First-principles data

According to GGA-PBE, SrBiO₂Br in Cmcm has a volume of 22.1 Å^3/atom. In the lab, SrBiO2Br (Cmcm) shows a volume of 20.88 Å³/atom (diffraction). At the PBE+D3(BJ) level, a Sb-for-vanadium substitution in WVS₃Se in P3m1 (1 in 4) shows an average DOS within approximately ±0.4 eV of the Fermi level of 0.363 states/eV per atom. According to GGA-PBEsol, a two-dimensional crystal of AlInTeSe (remark: doubtful) has an ionisation energy of 5.18 eV. At the optB88-vdW level, a neutral Zr-on-Co antisite defect in Zr₄CoAu in I422 (24-atom cell) shows an average DOS within approximately ±0.4 eV of the Fermi level of 1.292 states/eV per atom. According to GGA-PBE, the (10-10) surface of HgS in P63mc (11.0 Å film) has an ionisation energy of 5.51 eV. As measured, HgS (phase not stated) has an ionisation energy of 5.9 eV (photoelectric threshold). According to PBE+D3(BJ), a two-dimensional crystal of TaS₂ in R3̄m (3 layers) has a vacuum work function of 5.09 eV. When TaS2 (P63/mmc) is measured, the work function is 5.6 eV. According to GGA-PBE, Mg₂InGa₃O₈ in R3̄m has a conduction-band effective mass of 0.27 m₀. According to rSCAN, Ge₃C₅ in P4̄3m has a directional harmonic mean hole mass ⟨1/m_h*⟩⁻¹ of 0.437 m₀ and a mixing energy relative to C and Ge in the Fd3̄m structure of 665.6 meV per atom. At the GGA-PBEsol level, the (11-20) surface of L11 NiCu in R-3m (6.2 Å film) shows a vacuum work function of 4.65 eV. At the optB88-vdW level, an Al-for-Ge substitution in WGeSi in I4mm (1 in 9) shows an average DOS within approximately ±0.4 eV of the Fermi level of 0.219 states/eV per atom. According to LDA, the Te (001) surface in Pm3̄m (12.8 Å film) has an average DOS within approximately ±0.2 eV of the Fermi level of 0.574 states/eV per atom. At the GGA-PBEsol level, the α-ThSi2-type LaSi₂ (100) surface (10.7 Å film) shows a vacuum work function of 3.51 eV. At the LDA level, a sheet of PbNiI4 in C2/m (1 layer) shows a directional harmonic mean hole mass ⟨1/m_h*⟩⁻¹ of 0.710 m₀ and a highest spin moment of any atom of 1.185 μ_B. At the GGA-PBEsol level, the HfSnO₄ (010) surface in P2₁/m (3.5 Å film) shows a conduction band minimum below the vacuum level of 5.05 eV. At the WC level, Co₄AgPd₃ in R3̄m shows a magnetic moment per atom of 0.99 Bohr magnetons per atom. At the PBE+D3(BJ) level, a P-for-S substitution (site 2 of 2) in ordered MoS₀.₅Se₁.₅ in P3m1 (1 in 6) shows a substitutional energy of 1.65 eV. At the r²SCAN+D3(BJ) level, a Sn-for-Bi substitution in tetragonal BiOI (1 in 8) shows a total spin moment per cell of 1 μ_B and a highest spin moment of any atom of 0.267 μ_B. At the PBE0@PBE level, the tetragonal SnF₂ (001) surface (8.2 Å film) shows an ionisation energy of 6.78 eV. At the LDA level, the neutral Al vacancy (next to 4 As) in Al₃PAs₂ in I4̄m2 (30-atom cell) shows a computed largest gap near E_F of 1.055 eV and a computed HOMO-LUMO energy gap ΔE_HL of 0.000 eV. According to GGA-PBEsol, alpha-GeSe in Pnma has a computed direct gap E_g,dir of 0.834 eV. Experimentally, GeSe (Pnma) has a smallest direct gap of 1.21 eV (orthorhombic layered, 300 K, photoreflectance). According to HSE06, wurtzite CdS in P63mc has a computed bandgap of 2.16 eV. Measurements on CdS (P63mc) find a band gap of 2.42 eV (wurtzite, at Γ). At the GGA-PBE level, the (001) surface of epsilon-Ti2N in P42/mnm (7.6 Å film) shows a vacuum work function of 3.17 eV. According to HSE06@PBE, the Ga₂AlN₃ (010) surface in Imm2 (9.5 Å film) has a computed direct gap E_g,dir of 3.306 eV. Measurements on Ga2AlN3 (alloy, P63mc) find a band gap of 4.09 eV (film, photoluminescence peak). At the GGA-PBEsol level, Cd₂TiSnO₆ in R3 shows a formation energy per atom of -1.90 eV atom⁻¹.